DFT results

Within PET-OMat-S+D3(BJ) (machine-learned potential), Cu2BeGeS4 (I-4) (under biaxial strain of -1% in the (001) plane) is found to have a volume of 16.7 Å³/atom.

Within r2SCAN+SOC, CuZnGa2 intermetallic (Cmcm) is found to have a volume of 15.3 Å³/atom.

Within optB88-vdW, Mg4CdZnS6 (P2/m) is found to have a volume of 18.4 Å³/atom.

In experiments on unstrained Ag3PO4 (P-43n), the volume is 13.68 Å³/atom (diffraction). Within HSE06, cubic Ag3PO4 (-0.8% uniaxial deformation along [001]) is found to have a volume of 13.9 Å³/atom.

Within r²SCAN, Sc4AuAg2Cd intermetallic (R-3m) is found to have a volume of 20.2 Å³/atom.

Within MEAM (force field), Fe3Al2 (Fdd2) (-0.8% biaxial strain in the (010) plane) is found to have a volume of 12.5 Å³/atom.

Within r²SCAN, Ta6HgAu (P4/mmm) is found to have a volume of 18.2 Å³/atom.

Within vdW-DF2, CeTeF (P4/nmm) is found to have a volume of 25.2 Å³/atom.

LaPdGa (P-6m2) was studied in PBEsol, where its volume equals 22.1 Å³/atom.

Within r²SCAN, Mg2BeSSe2 (Imm2) is found to have a volume of 21.8 Å³/atom.

Within PBEsol, Sn3MgSe3Te (Pmm2) is found to have a volume of 26.3 Å³/atom.

Experiment gives C4H6Cl10Si4 (P-1) a volume of 18.94 Å³/atom (293 K, diffraction). C4H6Cl10Si4 (P-1) was studied in rVV10, where its volume equals 18.3 Å³/atom.

Experimentally, K3Ag3As2 (R-3m) has a volume of 27.64 Å³/atom (diffraction). the potassium silver arsenide K3Ag3As2 (R-3m) was studied in PBEsol, where its volume equals 26.9 Å³/atom.

the scandium tantalum oxide ScTaO4 (P1) was studied in PBEsol, where its volume equals 11.7 Å³/atom.

Within MS-B86bl, the magnesium scandium oxide Mg2Sc6O (Fm-3m) (at p = 6 GPa) is found to have a volume of 19.7 Å³/atom.

Ti5W4Ir intermetallic (P4/mmm) was studied in HSE06, where its volume equals 15.5 Å³/atom.

Within PET-MAD-S 1.6 (machine-learned potential), SnHgGePAs (Pm) is found to have a volume of 24.9 Å³/atom.

Within r²SCAN, MnCo7 intermetallic (P4/mmm) is found to have a volume of 11.1 Å³/atom.

Ti4Ru2NiAl9 (P4mm) (+1% uniaxial strain along [001]) was studied in PET-OMat-S (machine-learned potential), where its volume equals 15.0 Å³/atom.

Within r²SCAN, the palladium silicide Pd5Si2 (C2/c) (at p = 2 GPa) is found to have a volume of 14.6 Å³/atom.

Within r²SCAN, Pd2AgCu2In intermetallic (P-6m2) is found to have a volume of 15.2 Å³/atom.

SrMg2Hg2 intermetallic (I4/mmm) (under biaxial strain of +1.6% in the (100) plane) was studied in MACE-MPA-0 (machine-learned potential), where its volume equals 27.0 Å³/atom.

Measurements on C10H20N6NiO8S2 (P-1) at ambient pressure find a volume of 9.36 Å³/atom (293 K, diffraction). Within rVV10, C10H20N6NiO8S2 (P-1) (at p = 2 GPa) is found to have a volume of 8.5 Å³/atom.

Within EAM (force field), TaNiCu2 (Pmmn) is found to have a volume of 12.5 Å³/atom.